Simulation summary

crystal & space group & case & theory & result & lab value \\
\hline
Pt2Mo-type VNi2 & - & - & PBE & density 8.13 g/cm³; energy above competing phases -12 meV/atom; cohesive energy 5.21 eV/atom; states at Fermi level 0.91 per eV per atom & - \\
CsCuCl3 & P212121 & - & r2SCAN+rVV10 & volume 30.1 Å³ per atom & CsCuCl3 (P6122): volume 26.94 Å³/atom (diffraction) \\
antiperovskite Ag3SI & Pm-3m & - & r2SCAN+rVV10 & density 6.72 g/cm³; energy above competing phases 69 meV/atom; cohesive energy 2.91 eV/atom & density 6.86 g/cm³ (β, single crystal, measured density) \\
tetragonal LuOF & P4/nmm & - & HSE06 & calculated least direct gap 6.50 eV & - \\
orthorhombic Cs2Li2HfTe4 & C222 & - & r2SCAN+rVV10 & magnetic moment 0.00 μB per atom & - \\
orthorhombic SrCu2SiSe4 & Ama2 & - & PBE & volume 23.9 Å³ per atom & - \\
tetragonal Zr3Cd & I4/mmm & - & PBEsol & magnetic moment 0.00 μB per atom & - \\
trigonal S & P3121 & no spin & PBE & volume 34.8 Å³ per atom & S (Fddd): volume 25.78 Å³/atom (diffraction) \\
tetragonal YbPb & P4/mmm & - & r²SCAN & formation energy -0.64 eV per atom & formation enthalpy -130 kJ/mol (300 K, direct synthesis calorimetry) \\
trigonal RbGd3O4F2 & P-3m1 & - & r2SCAN+rVV10 & largest atomic moment 6.88 μB; magnetisation 0.00 T; lead of parallel spins over the best other order -2 meV per magnetic atom & - \\
tetragonal Tl4SnTe3 & I4/mcm & - & r²SCAN & magnetic moment 0.00 μB per atom & - \\
rhombohedral LiVF3 & R32 & - & r2SCAN+rVV10 & largest atomic moment 2.16 μB; magnetisation 0.00 T; lead of parallel spins over the best other order -112 meV per magnetic atom & - \\